## ordered Ge0.2Si0.8 (R3m), uniaxially strained by +2% along [0001]
DFT-LDA results
orientationally averaged effective hole mass (harmonic average): 0.190 m₀

## Fe5Pt3Ni4 (Pm), (001) in-plane biaxial strain of -2.4%
EAM (force field) results
cell volume per atom: 11.4 Å3/atom

## Zn2HgS2Te (P3m1)
Stillinger-Weber (force field) results
elastic stiffness coefficient c44: 21.42 GPa
Poisson's ratio (Voigt–Reuss–Hill average): 0.376
polycrystalline P-wave velocity: 4.565 km s⁻¹
S-wave velocity of the polycrystalline material: 2.035 km s⁻¹
Debye characteristic temperature from elastic data: 237.1 K

## Tl3AsSe2S (Cm), ε = +1.6% along [001], all other strain components zero
DFT-LDA results
remark: doubtful: the gap is so narrow that the bands may be inverted
orientationally averaged effective hole mass (harmonic average): 0.261 m₀

## ordered W0.5Mo0.5SeTe (P-6m2), (0001) in-plane biaxial strain of +1.2%
rev-vdW-DF2 results
calculated direct gap E_g,dir: 0.332 eV

## NiAl (C2/m), (010) in-plane biaxial strain of +2%
DFT-LDA results
remark: doubtful: the average over energy may be far from the value at the Fermi level itself, and can even change the other way
near-Fermi-level density of states (DOS, window half-width ≈ 0.2 eV): 0.520 states/eV per atom

## PbBrI (P3m1)
GW (G₀W₀@PBE) results
calculated direct gap E_g,dir: 3.385 eV

## ordered Ta0.5Nb0.5Co3 (P-6m2)
DFT (PBEsol) results
near-Fermi-level density of states (DOS, window half-width ≈ 0.2 eV): 0.953 states/eV per atom

## LaGaSb2 (C2221)
DFT (PBEsol) results
remark: doubtful
near-Fermi-level density of states (DOS, window half-width ≈ 0.2 eV): 0.229 states/eV per atom

## KNbO3 (Pm-3m), (001) in-plane biaxial strain of +2%
DFT (PBEsol) results
strain energy: 13.31 meV/atom
mean biaxial stress (tension positive): 8.341 GPa

## GaSbSeTe2, sheet
HSE06@PBE results
calculated direct gap E_g,dir: 1.126 eV

## 2H-WSSe, (0001) in-plane biaxial strain of -1%
optB88-vdW results
orientationally averaged effective hole mass (harmonic average): 0.857 m₀
strain energy: 3.243 meV/atom
mean biaxial stress (tension positive): -2.590 GPa

## AgZr2 (I4/mmm), cell parameters taken from CuZr2
PET-OMat-S (machine-learned potential) results
remark: without LO-TO splitting
highest-frequency Γ mode without LO–TO splitting: 233 cm⁻¹

## NbV2WSi8 (Pmmm)
PET-OMat-S (machine-learned potential) results
cell volume per atom: 13.6 Å3/atom

## In6TeS2Se3, 2D sheet, in-plane strain: -1.2%, biaxial
DFT (PBE) results
remark: doubtful
conduction band minimum below the vacuum level: 4.24 eV

## antifluorite Li2Se (Fm-3m)
WC results
cell volume per atom: 17.5 Å3/atom
experimental value: volume = 18.05 Å³/atom (diffraction)